DFT results

formula, symmetry, case, method, result, lab value
Co1 Li1 Nb1 Se4, No. 160, -, DFT (PBEsol), formation energy -0.8 eV per atom, -
BaAl2Te4, I422, "temperature: 300, carriers: electrons, doping: 19", derived from HSE06 and from r2SCAN's bands with HSE06's correction to the gap (with spin-orbit coupling), calculated band gap with SOC 2.02 eV, -
chrysoberyl-type BeCr2O4, -, -, r2SCAN+U, wavenumber of the softest optical mode at Γ across the two spin configurations 150 cm-1; spin-phonon frequency shift Δω at Γ 38 cm-1, -
O1 Pd1 Ti3, No. 221, -, r2SCAN meta-GGA, magnetization M 0.2 μ_B/atom, -
LiNbO3-type LiOsO3, R3c, -, r2SCAN meta-GGA, mean atomic volume 10 Å^3/atom, -
KZr2Te3, P-6m2, -, r2SCAN+rVV10, integrated solar absorptance A_sol of an optically flat surface 58 %; −ε1/ε2 at 633 nm 0.00; R at 633 nm 35 %, -
Th3C2As, P-3m1, compare: mixture, DFT-LDA, V_LDA 20.82 Å^3/atom; LDA formation energy -0.626 eV per atom, -
Cs3Ta(O2)4, I-42m, -, r2SCAN+rVV10, magnetization M 0.0 μ_B/atom, -
La4 Sb8 Sn3, No. 38, -, r2SCAN+rVV10, mass density 6.96 g cm⁻³; formation energy ΔEcp relative to the most competing phases -19 meV/atom; cohesion energy 4.17 eV per atom; DOS at the Fermi level 0.29 per eV per atom, -
SiNF, Pca21, -, r2SCAN+D4, mass density 2.96 g cm⁻³; formation energy ΔEcp relative to the most competing phases -19 meV/atom, -
Ba4O3(O2), P4mm, -, DFT (PBEsol), mass density 5.80 g cm⁻³, -
BaCu2SnTe4, Ama2, -, HSE06 hybrid DFT, calculated energy gap 1.0 eV, -
6R-PbI2, -, -, HSE06 hybrid DFT, calculated smallest direct gap 2.94 eV, PbI2 (P-3m1): band gap = 2.5 eV (earlier measurements by other methods)
Cs2PtP2, I4/mmm, -, r2SCAN meta-GGA, mean atomic volume 45 Å^3/atom, -
Be2 Br3 Cl2 K1, No. 5, -, r2SCAN+rVV10, calculated smallest direct gap 5.42 eV, -
In1 P1 Pt5, No. 123, -, r2SCAN meta-GGA, mean atomic volume 16 Å^3/atom, -
K1 Li1 S1, No. 129, -, HSE06 hybrid DFT, magnetization M 0.0 μ_B/atom, -
RbBiTeS, R3m, -, vdW-DF3-opt2, mean atomic volume 33 Å^3/atom, -
In1 N1 Sc2, No. 194, -, r2SCAN+rVV10, mass density 5.35 g cm⁻³; formation energy ΔEcp relative to the most competing phases 42 meV/atom; cohesion energy 5.34 eV per atom; DOS at the Fermi level 0.54 per eV per atom, -
Mo6 Pb1 S8, No. 148, -, r2SCAN meta-GGA, "root mean square Fermi velocity 1.48 10⁵ m/s; plasma frequency anisotropy ωp,max/ωp,min 1.26", -
Ag2 As2 Cu1 K3, No. 12, -, r2SCAN meta-GGA, calculated energy gap 1.4 eV, -
O6 Pr2 Rh1 Sc1, No. 14, -, DFT (PBEsol), low-frequency dielectric constant 20, -
In4 Lu1 Mg1 Ni1, No. 123, -, "phonons alone in PBEsol, at 300 K", electron λ_mfp(300 K) 14.8 nm, -
Ca1 Cs2 H6 Pb1, No. 123, -, r2SCAN meta-GGA, mass density 4.31 g cm⁻³; formation energy ΔEcp relative to the most competing phases 111 meV/atom; cohesion energy 2.26 eV per atom, -
F1 O6 P2 Y1, No. 122, -, r2SCAN meta-GGA, mass density 2.84 g cm⁻³; cohesion energy 5.85 eV per atom, -
Li1 N2 Tc1, No. 122, -, r2SCAN meta-GGA, magnetization M 0.0 μ_B/atom, -
Br3 In1 K2, No. 63, -, vdW-DF-cx, magnetization M 0.0 μ_B/atom, -
NaSbF6, Fm-3m, -, r2SCAN+rVV10, magnetization M 0.0 μ_B/atom, -
Cr1 Na1 Te2, No. 164, -, r2SCAN meta-GGA, mass density 5.20 g cm⁻³; formation energy ΔEcp relative to the most competing phases -48 meV/atom; cohesion energy 3.04 eV per atom, -
Cs2 F6 Sn1, No. 164, -, "an independent-particle absorption spectrum (r2SCAN, shifted to HSE06's gap)", refractive-index anisotropy at 589 nm 0.013; refractive index at a wavelength of 589 nm 1.50; calculated absorption onset relative to the band gap 0.16 eV, -
chalcopyrite CuBS2, -, -, r2SCAN meta-GGA, average electron effective mass 0.46 m_e, -
Ag1 Cs1 F4, No. 119, -, r2SCAN meta-GGA, formation energy -1.8 eV per atom, -